First-principles data

At the PBEsol level, LaMgAuAg (R3m) shows an average volume per atom of 22.8 A^3/atom.
According to GAM, α-quartz silica (+0.5% uniaxial strain along [0001]) has an average volume per atom of 13.1 A^3/atom. As measured, unstrained SiO2 (P3221) has a volume of 12.56 Å³/atom (diffraction).
According to r²SCAN, Cs2KMoBrF5 (I4mm) has an average volume per atom of 23.7 A^3/atom.
At the HSE06 level, ordered TaNbGe0.5Si0.5 (P4mm) shows an average volume per atom of 16.6 A^3/atom.
At the SCAN+rVV10 level, HgSe (R3m) shows an average volume per atom of 28.9 A^3/atom. Measurements on HgSe (F-43m) find a volume of 27.98 Å³/atom (diffraction).
At the MS0 level, ordered Mg0.5Zn0.5S0.5Se0.5 (Pmm2) (+1% biaxial strain in the (001) plane) shows an average volume per atom of 23.0 A^3/atom.
According to PBEsol, Li2PtS2 (Cmc21) has an average volume per atom of 16.0 A^3/atom.
At the r²SCAN level, MgScCu2 (Fm-3m) shows an average volume per atom of 16.0 A^3/atom.